{"compound": "orthorhombic tin(II) selenide", "space_group": "Pnma, no. 62", "lab value": "static permittivity = 45 (orthorhombic, distorted NaCl)", "method": "RPBE", "static permittivity": 22.7}
{"compound": "pyrite-type platinum diarsenide", "lab value": "formation enthalpy = -175.7 kJ/mol (powder, 298 K, torsion effusion decomposition pressures)", "method": "DFT (r2SCAN)", "energy of formation [eV per atom]": -0.59}
{"compound": "erbium(III) phosphate", "space_group": "I41/amd, no. 141", "lab value": "highest zone-centre phonon = 1058 cm⁻¹ (295 K, micro-Raman)", "method": "rev-vdW-DF2", "remark": "without LO-TO splitting", "top optical phonon [cm⁻¹]": 1031}
{"compound": "rhombohedral potassium iodate", "lab value": "KIO3 (P1): formation enthalpy = -121.69 kcal/mol, or -1.0554 eV/atom (298 K)", "method": "r2SCAN+D3", "energy of formation [eV per atom]": -1.03}
{"compound": "Ni2P", "space_group": "P-62m", "lab value": "a = 5.853 Å (Fe2P type, XRD)", "method": "DFT (r2SCAN)", "lattice constant a [Å]": 5.809, "lattice constant c [Å]": 3.353}
{"compound": "CdCl2-type cobalt dichloride", "space_group": "R-3m, no. 166", "lab value": "ordered moment = 3.1 μB (rhombohedral, for Co, neutron diffraction)", "method": "r2SCANh", "spin moment of Co [μB]": 2.66}
{"compound": "skutterudite cobalt triarsenide", "method": "rev-vdW-DF2", "elastic constant C33 [GPa]": 250, "elastic constant C44 [GPa]": 78.2, "elastic constant C66 [GPa]": 78.2}
{"compound": "CdI2-type titanium(II) chloride", "method": "BEEF-vdW", "volume [Å³ per atom]": 23.7}